First-principles data

Crystal, Space group, System, Method, Remark, Result, expt.
Fe5Co, Cmmm, (131) surface, DFT (r2SCAN), -, surface energy per unit area 2.60 J/m2, -
Sc8N5, "R-3m, rhombohedral", -, DFT (r2SCAN), -, ΔEf -1.67 eV/atom, -
ordered CuInSe1.5S0.5, "C2, monoclinic", -, hybrid DFT (HSE06), -, computed band-gap energy 0.88 eV, "CuInSe1.5S0.5 (alloy, I-42d): band gap 1.0 eV (film, spray pyrolysis)"
tetragonal copper(II) chromite, "I41/amd, tetragonal", -, Boltzmann equation in the hybrid HSE06, without scattering by spins, anisotropy factor κ_lat(max)/κ_lat(min) at T = 300 K from the BTE with the HSE06 hybrid functional 1.27; lowest directional lattice thermal conductivity at 300 K from the Boltzmann transport equation with HSE06 6.05 W/m·K; Tr(κph)/3 at 300 K at the HSE06 level 7.1 W/m·K, -
ordered CuGa0.5Al0.5Se2, "I-4, tetragonal", -, r2SCAN+rVV10, -, largest principal value of the r2SCAN BTE lattice thermal conductivity tensor at 300 K 7.58 W/m·K, -
Cu3Mo2O9, Pnma, -, "harmonic phonons (r2SCAN+U, with PBEsol+U's Born charges)", -, "r2SCAN+U frequency of the lowest zone-center optical mode (imaginary reported as negative) 23 cm-1; highest Γ-point phonon frequency without LO-TO splitting (r2SCAN+U) 1008 cm-1; lowest vibrational frequency among modes that double the unit cell (r2SCAN with Hubbard U, negative for an unstable mode) 22 cm-1; largest imaginary phonon frequency (r2SCAN+U, reported as negative, 0 if none) 0 cm-1; phonon ω_max (r2SCAN+U) 1009 cm-1; average vibrational frequency from r2SCAN with a Hubbard U correction 365 cm-1", -
Bi3VO7, P-1, -, r2SCAN+rVV10, -, computed direct band gap 2.92 eV, -
ErCd4(105) surface, "Imma, orthorhombic", -, DFT (r2SCAN), -, work function Φ 3.88 eV, -
C15 YCo2, -, -, DFT (r2SCAN), -, maximum local magnetic moment 1.47 μ_B; μ0M 0.50 T; absolute DOS spin polarization at EF 75 %; energy of the lowest non-ferromagnetic order relative to the ferromagnetic state 35 meV per magnetic atom, "YCo2 (amorphous): saturation moment per atom 1.07 μB (approximate, moment per Co atom)"
L10 PdZn, P4/mmm, -, DFT (r2SCAN), -, average volume per atom 13.9 A^3/atom, volume 14.06 Å³/atom (diffraction)
DyZn5, "P6/mmm, hexagonal", -, DFT (r2SCAN), 4f levels left out, computed band-gap energy 0.00 eV, -
CaSn2O4(001) surface, "Imma, orthorhombic", -, DFT (r2SCAN), -, surface energy per unit area 0.77 J/m2, -
ZnBeTe2(100) surface, "P-4m2, tetragonal", -, r2SCAN+rVV10, -, surface energy per unit area 0.50 J/m2, -
VFe6Ge, "P4/mmm, tetragonal", -, DFT (r2SCAN), -, magnetic moment per atom 1.58 Bohr magnetons per atom, -
Bi2Cu5B4O14, "P-1, triclinic", -, r2SCAN+U, the magnetic order is undecided, maximum local magnetic moment 0.72 μ_B; μ0M 0.04 T; energy of the lowest non-ferromagnetic order relative to the ferromagnetic state -3 meV per magnetic atom, -
W2AlB2, P4/mbm, (201) surface, DFT (r2SCAN), -, surface energy per unit area 2.68 J/m2, -
FeCo5(10-12) surface, "P-3m1, trigonal", -, DFT (r2SCAN), -, work function Φ 4.85 eV, -
ordered In0.5Ga0.5N, "P3m1, trigonal", -, DFT (r2SCAN), -, largest principal value of the r2SCAN BTE lattice thermal conductivity tensor at 300 K 83.15 W/m·K, -
bismuth scandium oxide (BiScO3), "R3c, rhombohedral", -, r2SCAN+rVV10, -, magnetic moment per atom 0.00 Bohr magnetons per atom, -
Li2MgSi, "P-43m, cubic", -, hybrid DFT (HSE06), -, computed band-gap energy 0.50 eV, -
UCoSn, "P-62m, hexagonal", -, DFT (r2SCAN), -, ρ 11.71 g/cc; energy relative to competing phases -3 meV atom⁻¹; cohesive energy per atom 4.69 eV/atom; Fermi-level density of states 0.50 per eV per atom, -
Ag2HgSiSe2S2(20-1) surface, "C2, monoclinic", -, r2SCAN+rVV10, perhaps lowered by a distortion, surface energy per unit area 0.46 J/m2, -
ilmenite-type magnesium metastannate, "R-3, rhombohedral", -, DFT (r2SCAN), -, ΔEf -2.31 eV/atom, -
O3-potassium chromite, -, -, r2SCAN+U, -, average volume per atom 12.0 A^3/atom, volume 11.97 Å³/atom (diffraction)
α-BaZn2As2(010) surface, "Pnma, orthorhombic", -, DFT (r2SCAN), -, surface energy per unit area 0.66 J/m2, -
ordered GaAs0.75P0.25, "P-43m, cubic", -, r2SCAN+rVV10, -, shear elastic modulus 50 GPa; Young modulus 124 GPa, -
BiZn2VO6, "P-1, triclinic", -, DFT (r2SCAN), -, ε∞ 4.60; minimum optical phonon frequency at q = 0 65 cm-1; maximum zone-center phonon frequency with LO-TO splitting 916 cm-1; average frequency ω_avg of the polar lattice vibrations 139 cm-1, -
MgCd2S3, "Imm2, orthorhombic", -, Boltzmann equation in r2SCAN+rVV10, -, "off-diagonal fraction κOD/κL at 300 K (BTE, r2SCAN) 1.20 %; lattice thermal conductivity anisotropy ratio κ_max/κ_min at 300 K (BTE, r2SCAN) 1.59; lattice thermal conductivity along the least conductive direction at 300 K (BTE, r2SCAN) 6.56 W/m·K; mean relative phonon linewidth at 300 K (BTE, r2SCAN) 1.24 %; isotropic average of the lattice thermal conductivity tensor at 300 K (Boltzmann transport, r2SCAN meta-GGA) 8.13 W/m·K", -
ScCu4Hg, "F-43m, cubic", -, "Meep, on r2SCAN", -, wire-grid polarisation extinction ratio for 365 nm light 26.0 dB; wire-grid polarizer transmittance at 365 nm 66 %, -
L10 FeNi(100) surface, -, -, DFT (r2SCAN), -, surface energy per unit area 2.57 J/m2, -
ScZr3N, "Pm-3m, cubic", "wavelength: 633, thickness: 10", DFT (PBEsol), -, colour coordinate b* -7; C* 8; solar absorptance αs (flat surface) 42 %; light transmittance τv of a layer of thickness 10 nm under daylight illumination 28 %; width of the hyperbolic energy window 0.00 eV; reflectance contrast between polarisations at 633 nm 0 points, -
ordered Sr0.5Ca0.5CdO2, "R-3m, rhombohedral", -, "r2SCAN with independent particles and HSE06's gap, at 589 nm", -, birefringence Δn at 589 nm for a photon energy below the direct gap 0.035; sub-direct-gap refractive index n(589 nm) 2.06, -